{"compound": "orthorhombic NiSi", "space_group": "#62", "method": "DFT-PBEsol", "unit cell dimension a [angstrom]": 5.080, "cell length b [angstrom]": 3.378, "lattice constant c [angstrom]": 5.504, "density [g/cm^3]": 6.103, "average distance from each atom to its closest neighbor [angstrom]": 2.264, "minimum interatomic distance [angstrom]": 2.264, "measured": "a = 5.173, b = 3.338, c = 5.605 Å (diffraction, on the paper's own axes), density = 5.99 g/cm³"}
{"compound": "CGa2O", "space_group": "#160", "method": "DFT-PBEsol", "unit cell dimension a [angstrom]": 3.292, "lattice constant c [angstrom]": 15.77, "density [g/cm^3]": 5.637, "average distance from each atom to its closest neighbor [angstrom]": 1.964, "minimum interatomic distance [angstrom]": 1.928}
{"compound": "O2V", "system": "(100) film, about 9 Å thick", "method": "DFT-PBE", "unit cell dimension a [angstrom]": 2.838, "cell length b [angstrom]": 4.584, "average distance from each atom to its closest neighbor [angstrom]": 1.838, "thickness between the outermost atoms [angstrom]": 8.832}
{"compound": "B2Mo", "space_group": "#194", "system": "C_B center (site 2 of 3), 3.12% C", "method": "DFT-r2SCAN", "unit cell dimension a [angstrom]": 3.004, "lattice constant c [angstrom]": 13.96, "average of the 3 shortest interatomic distances from the doping site [angstrom]": 1.687, "change in average atomic volume [%]": -0.304}